Calculated properties

Within PBE+D3(BJ), a two-dimensional crystal of PbHgTe2 (R3m) (2 layers thick) is found to have a harmonic mean of the directional hole effective masses of 0.504 m_0.
SbAsO5 (C2/c) was studied in PBE (remark: doubtful), where its harmonic mean of the directional hole effective masses equals 2.402 m_0.
Within LDA, a neutral Ge vacancy (site 4 of 13) in Ge13Si (R3m) (42-atom cell) is found to have a theoretical highest occupied to lowest unoccupied eigenvalue gap of 0.000 eV.
Within PBE, neutral antisite niobium on the tantalum sublattice (Nb_Ta) in ordered Ta0.5Nb0.5C (P-6m2) (32-atom simulation cell) is found to have a near-Fermi-level density of states (DOS, window half-width ≈ 0.4 eV) of 0.376 states/eV per atom.
The (10-10) surface of wurtzite ZnS (thickness t = 13.1 Å) was studied in PBEsol, where its γ_surf equals 0.48 J/m^2.
Within PBE, a sheet of Hf3TeSe2S3 (remark: doubtful: it includes the strain energy of another functional's geometry) is found to have an alloy formation energy referenced to the corresponding HfSeS and HfTeS sheets of 0.682 meV atom⁻¹.
The (10-10) surface of MoN (P6_3/mmc) (thickness t = 5.0 Å) was studied in PBE, where its vacuum work function equals 4.44 eV. Measurements on MoN (phase not stated) find a work function of 5.33 eV (capacitor top electrode material).
Within PW91, ZrTi2TaVN5 (Imm2) is found to have a net magnetic moment μ of 0.10 μB per atom.
Within PBE, the neutral oxygen vacancy (V_O) (site 2 of 2) in hexagonal WO3 (P6/mmm) (in the tungsten-rich limit, using a cell of 24 atoms) is found to have a ΔEf of 1.03 eV.
A lead dopant on an indium site (Pb_In) (site 4 of 4) in In2GaN3 (P3m1) (25% Pb doping) was studied in PBE, where its theoretical highest occupied to lowest unoccupied eigenvalue gap equals 0.000 eV.
A neutral selenium self-interstitial (Se_i) in ordered Cd0.25Zn0.75S0.5Se0.5 (Cm) (biaxial ε∥ = +2.4%, (11-20) plane in the ordered lattice's basis, cell size 32 atoms, μi at pure-element values) was studied in r²SCAN+D4 (remark: doubtful: it includes the strain energy of another functional's geometry), where its ΔEf equals 1.90 eV.
Within PBE, the (110) surface of ordered Sn0.5Ge0.5 (F-43m) (film thickness: 6.6 Å, termination: H) is found to have a theoretical Eg (direct) of 0.986 eV.
Within r2SCAN, the (001) surface of MnMoO4 (P2/c) (thickness t = 4.7 Å) (remark: not the ground state) is found to have a net magnetic moment μ of 0.67 μB per atom.
The (11-20) surface of Ga2AlAs3 (P3m1) (10.2 Å film) was studied in PBE, where its theoretical energy band gap equals 0.84 eV.
The (100) surface of ordered In0.8Al0.2P (I-4) (thickness t = 18.5 Å) was studied in PET-OMAD-S (machine-learned potential), where its γ_surf equals 0.99 J/m^2.
A two-dimensional crystal of TiSn2Se6 (R-3) (2 layers thick) was studied in PBE+D3(BJ), where its mean nearest-neighbour (NN) spacing equals 2.604 angstrom, its thickness between the outermost atoms equals 9.126 angstrom and its avg. interlayer spacing equals 5.988 angstrom.
Within HSE06@PBE, zabuyelite (Li2CO3) (C2/c) is found to have a theoretical Eg (direct) of 7.385 eV. Experiment gives it an optical gap of 7.5 eV (roughly, between 7.1 and 7.6 eV by the onset's assumed shape, at 295 K, by reflection electron energy loss spectroscopy).
Within PBEsol, ordered Ge2.5Si0.5N4 (Pm) is found to have a lattice parameter a of 7.973 angstrom, a cell parameter along the b axis of 3.054 angstrom and a unit-cell edge length c of 7.989 angstrom.
Within PBE+D3(BJ), MoReS4 (Pm) is found to have a bulk modulus K of 56 GPa.
A (100) film of Mg5ZnO6 (about 13 Å thick, with Sn for the outermost Mg) was studied in WC, where its ionisation energy equals 4.79 eV.
The (010) surface of double perovskite MgLa2TiO6 (thickness t = 8.4 Å) was studied in LDA (remark: doubtful: it includes the strain energy of another functional's geometry), where its γ_surf equals 1.43 J/m^2.
The (001) surface of LiNbO3 (C2/c) (thickness t = 4.9 Å) was studied in r2SCAN, where its ionisation energy equals 6.56 eV.
Within LDA, the (110) surface of zinc blende AlP (thickness t = 9.7 Å) is found to have a conduction band minimum below the vacuum level of 4.94 eV.
A two-dimensional crystal of ordered PbSe0.5S0.5 was studied in WC (remark: doubtful: it includes the strain energy of another functional's geometry), where its alloy formation energy referenced to the corresponding PbSe and PbS sheets equals 10.19 meV atom⁻¹.